## CaFe2Ge2 (C2/m)
r2SCAN results
D_calc: 5.75 g cm⁻³
energy relative to the most stable decomposition products: 48 meV per atom
E_coh per atom: 4.14 eV per atom
electronic DOS g(E_F): 0.35 per eV per atom

## Hf₂Os₆B (No. 225)
r2SCAN results
shear modulus μ: 126 GPa
elastic modulus: 333 GPa

## Cu₂TiO₅ (No. 63)
r²SCAN+U results
maximum local magnetic moment: 0.93 μ_B
saturation magnetization: 0.00 T
ferromagnetic stabilization energy relative to the lowest competing magnetic order: -80 meV per magnetic atom

## La2Be2GeSi (P-6m2), (10-13) surface
r2SCAN results
specific surface energy: 1.3 J/m²

## Cu3MoO6 (P-1)
r2SCAN results
volume: 12 A^3/atom

## ε-ferric oxide
r²SCAN+U results
volume: 11 A^3/atom
measured: volume = 10.56 Å³/atom (diffraction)

## Hf3GeC2 (P63/mmc)
r2SCAN results
shear modulus μ: 130 GPa
elastic modulus: 316 GPa

## CdAlGeAs₃ (No. 5)
r²SCAN+rVV10 results
volume: 24 A^3/atom

## LaYNiS₅ (No. 9)
r²SCAN+rVV10 results
magnetic moment per atom: 0.0 μB per atom

## Ba122 (BaFe₂As₂) (No. 139), (103) surface plane
r2SCAN results
specific surface energy: 0.7 J/m²

## Li3La3As4 (I-43d), (211) surface
r2SCAN results
specific surface energy: 0.5 J/m²

## manganese monofluoride (MnF) (No. 166)
HSE06 results
magnetic moment per atom: 0.0 μB per atom

## zinc metasilicate (ZnSiO₃) (No. 119)
HSE06 results
calculated lowest direct bandgap: 5.35 eV

## MnScThO₅ (No. 62)
r²SCAN+U results
remark: the magnetic order is undecided
magnetic moment per atom: 0.0 μB per atom

## MgHf₂O₅ (No. 63)
r2SCAN results
heat of formation: -3.6 eV per atom

## RuTaO₄ (No. 109)
a test of r²SCAN's magnetic order (no splitting calculated) results
remark: not an altermagnet
mean altermagnetic spin-splitting energy calculated with the HSE06 hybrid functional: 0.000 eV